Simulation summary

| Formula | Symmetry | Case | Functional | Remark | Result | measured |
|---|---|---|---|---|---|---|
| Y4SnC2Bi (11-20) surface | P-6m2, No. 187 | 3.6 Å thick film | PBEsol | doubtful | density of states within about 0.2 eV of the Fermi energy 0.118 states/eV per atom | - |
| Zr4S7Se | Cm | - | LDA | doubtful: it includes the strain energy of another functional's geometry | E_form -1.62 eV per atom | - |
| PtSnS3Se | Cm, No. 8 | freestanding sheet, 1-layer | r²SCAN-L | doubtful: it includes the strain energy of another functional's geometry | E_form -0.45 eV per atom | - |
| PtRu (10-11) surface | R-3m, No. 166 | 9.3 Å thick film | TM | doubtful: it includes the strain energy of another functional's geometry | surface energy per unit area 2.85 J m-2 | - |
| Cd4Ni16LuY3 | P-43m, No. 215 | - | r2SCAN | - | E_form -0.33 eV per atom | - |
| PdY2Se (11-20) surface | R-3m, No. 166 | 5.9 Å thick film | PBEsol | - | density of states within about 0.2 eV of the Fermi energy 0.617 states/eV per atom | - |
| Hf6Rh8NiPt | I4/mmm | - | r2SCAN | - | density of states within about 0.4 eV of the Fermi energy 0.480 states/eV per atom; enthalpy of mixing ΔH_mix from the P4/mmm end members Hf3Rh4Ni and Hf3Rh4Pt -13.27 meV per atom | - |
| Mg4In2N | I41/amd | (110) surface, 7.7 Å film | SCAN+rVV10 | doubtful | density of states within about 0.2 eV of the Fermi energy 0.397 states/eV per atom | - |
| ordered Hf0.25Zr0.75Se3 | Cm, No. 8 | - | rVV10 | - | E_form -1.01 eV per atom | - |
| Al2FeMn | - | thin (110)-oriented layer, about 8 Å thick, with ruthenium in place of the outermost iron | PBEsol | - | density of states within about 0.2 eV of the Fermi energy 0.700 states/eV per atom; spin polarization P close to the Fermi level -38.65 %; maximum local spin moment 2.951 μB | - |
| BiCdO3 | R3, No. 146 | - | HSE06 | - | V/N 14.4 Å^3/atom | - |
| Zn5S3Se2 | Imm2 | (010) surface, 9.7 Å film | HSE06 | - | ionization potential 6.33 eV | - |
| UAs (uranium arsenide) | Pm-3m, No. 221 | - | PBEsol | - | density of states within about 0.2 eV of the Fermi energy 2.359 states/eV per atom; Fermi-surface average of vF 1.355 10⁵ m/s; spin polarization P close to the Fermi level 81.03 %; maximum local spin moment 2.171 μB | UAs (Fm-3m): ordered moment = 2.2 μB (for U) |
| AlZnCuPd | - | thin (110)-oriented layer, ~11 Å thick | r2SCAN | - | density of states within about 0.2 eV of the Fermi energy 0.306 states/eV per atom | - |
| AlFeCrW (110) surface | F-43m, No. 216 | 8.3 Å thick film | PBEsol | - | magnetic moment per atom 0.49 μB per atom | - |
| PtMn2Cr | P4/mmm, No. 123 | O(i)^{×} defect, periodic cell with 32 atoms | r2SCAN | - | maximum host-atom displacement 0.087 Å | - |